PBEsol run on SnGeSi2O8 in Cmmm, Sb(Ge) defect, site fraction 1/4 finished: lattice parameter a = 6.209 Å, b lattice parameter = 6.352 Å, cell length c = 5.809 Å, average distance from the dopant site to its 6 nearest neighbors = 2.048 Å, change in cell volume per atom = 2.852 %
PBE run on Zn3SeTe2 in Cmc21 finished: lattice parameter a = 4.262 Å, b lattice parameter = 22.08 Å, cell length c = 6.992 Å
PBE run on Ga2NP in P3m1 finished: lattice parameter a = 3.555 Å, cell length c = 17.63 Å
r2SCAN run on A15 Nb3Al in Pm-3n finished: lattice parameter a = 5.179 Å, mass density = 7.309 g/cm3, average nearest-neighbor distance ⟨dNN⟩ = 2.666 Å, average distance from Al to its 12 nearest neighbors = 2.895 Å [experiment: a = 5.187 Å (experimental column of Table I), density = 7.2 g/cm³]
r2SCAN run on AuTlSe2 in I-4m2 finished: lattice parameter a = 3.777 Å, cell length c = 14.52 Å, mass density = 8.965 g/cm3, average nearest-neighbor distance ⟨dNN⟩ = 2.718 Å, min. internuclear distance = 2.519 Å
PBEsol run on rutile MgF2 in P42/mnm, O substituting for F, under -2.4% of biaxial strain in the (001) plane, 6.25% O finished: lattice parameter a = 4.514 Å, cell length c = 3.117 Å, average distance from the dopant site to its 3 nearest neighbors = 2.009 Å, change in cell volume per atom = 0.350 %
PBE+D3(BJ) run on hafnium diselenide in P-3m1, P(Se) defect, (0001)-oriented, in-plane biaxial strain of -0.75%, 1 of 18 sites doped finished: lattice parameter a = 3.687 Å, cell length c = 6.011 Å, average distance from the dopant site to its 3 nearest neighbors = 2.535 Å, change in cell volume per atom = -1.373 %
PBEsol run on ZIS, freestanding sheet finished: lattice parameter a = 3.858 Å, z_max − z_min of the atomic positions = 9.405 Å
PBE run on K6Cl5Br in P2/m, Cu(K) defect (site 4 of 4), site fraction 1/12 finished: lattice parameter a = 7.772 Å, b lattice parameter = 4.590 Å, cell length c = 11.16 Å, average distance from the dopant site to its 6 nearest neighbors = 3.106 Å, change in cell volume per atom = -0.597 %
PBE run on MgCd2Zn3O6 in R3 finished: lattice parameter a = 5.904 Å, cell length c = 16.44 Å
PBEsol run on LuSi2NbO8 in I-4m2, B(Si) defect (site 2 of 2), site fraction 1/6 finished: lattice parameter a = 6.574 Å, cell length c = 5.866 Å, average distance from the dopant site to its 4 nearest neighbors = 1.506 Å, change in cell volume per atom = -1.566 %
LDA run on rhombohedral Sb in R-3m finished: lattice parameter a = 4.309 Å, cell length c = 10.98 Å, mass density = 6.873 g/cm3, average nearest-neighbor distance ⟨dNN⟩ = 2.917 Å, average distance from Sb to its 6 nearest neighbors = 3.098 Å [experiment: a = 4.308 Å (A7, 298 K, hexagonal axes), density = 6.68 g/cm³ (α)]
LDA run on fluorite SrF2 in Fm-3m finished: lattice parameter a = 5.676 Å [experiment: a = 5.8 Å (300 K)]
PBEsol run on SnSi3C4 in P3m1, In substituting for Sn, 1 in 4 finished: lattice parameter a = 3.182 Å, cell length c = 10.62 Å, average distance from the dopant site to its 4 nearest neighbors = 2.132 Å, change in cell volume per atom = -0.238 %
PBEsol run on Zr2GaSb in Amm2 finished: lattice parameter a = 4.010 Å, b lattice parameter = 3.869 Å, cell length c = 10.52 Å, mass density = 7.614 g/cm3, average nearest-neighbor distance ⟨dNN⟩ = 2.723 Å, min. internuclear distance = 2.656 Å
r2SCAN run on YSc5N6 in P-3m1 finished: lattice parameter a = 3.236 Å, cell length c = 15.86 Å